First-principles data

formula	space group	system	theory	remark	result	experimental value
Sc3CO2	C2/m	-	r2SCAN meta-GGA	-	shear modulus G 133 GPa; elastic modulus 321 GPa	-
Ga2GeI8	C2/m, No. 12	-	r2SCAN meta-GGA	-	ion-clamped dielectric constant (r²SCAN) 4.61	-
BaPd2Sb2(1 1 6)	I4/mmm, No. 139	-	r2SCAN meta-GGA	-	vacuum work function 3.59 eV	-
Mg6Pt(1 1 0)	Cmcm, No. 63	-	r2SCAN meta-GGA	-	vacuum work function 3.62 eV	-
cerium tetraboride (CeB4)	P4/mbm, No. 127	-	r2SCAN+rVV10	-	atomic volume 10.4 Å3/atom	volume 10.62 Å³/atom (diffraction)
Ga2Ir(3 3 1)	Fm-3m, No. 225	-	r2SCAN meta-GGA	-	surface energy σ 1.19 J m⁻²	-
Co4Fe7Ga(2 0 1)	P4/mmm, No. 123	-	r2SCAN meta-GGA	-	surface energy σ 2.69 J m⁻²	-
Ba2Cd2Cu2S5(1 0 -1)	C2/m, No. 12	-	r2SCAN meta-GGA	-	surface energy σ 0.39 J m⁻²	-
MgMnO6Si2	C2/c, No. 15	-	r2SCAN+U	-	net magnetic moment μ 0.00 μB per atom	-
Ge6Li3O16Zn3	P21, No. 4	-	r2SCAN meta-GGA	-	net magnetic moment μ 0.00 μB per atom	-
CdMnO6Te	P312, No. 149	-	r2SCAN+U	-	ΔHf -1.53 eV atom⁻¹	-
AsLa2Sn(1 1 1)	Cmcm, No. 63	-	r2SCAN meta-GGA	on (111), next to La and Sn	r2SCAN activation energy for dissociation of adsorbed H2 0.31 eV; kinetic barrier to dissociative adsorption of H2 gas with the r2SCAN meta-GGA 0.14 eV; energy of dissociatively adsorbed H2 with adjacent fragments, using the r²SCAN functional -0.05 eV; energy of the H2 dissociation transition state with the r2SCAN functional 0.14 eV	-
MgAg12Zn6	R-3	(32-51) surface	r2SCAN meta-GGA	-	vacuum work function 4.53 eV	-
Ta5W3	R-3m, No. 166	no spin	r2SCAN meta-GGA	-	volumetric mass density 17.70 g/cc; cohesive energy 8.03 eV atom⁻¹; electronic density of states at the Fermi level N(EF) 0.91 per eV per atom	-
CNb3Si(1 3 0)	Cmcm, No. 63	-	r2SCAN meta-GGA	-	Ead of H using r²SCAN -1.12 eV; NH2 adsorption energy (r2SCAN) -1.11 eV; r2SCAN adsorption energy of H relative to that of NH2 -0.01 eV	-
Zn2SnS4	I-4	-	HSE06 hybrid DFT	-	ΔHf -0.70 eV atom⁻¹	-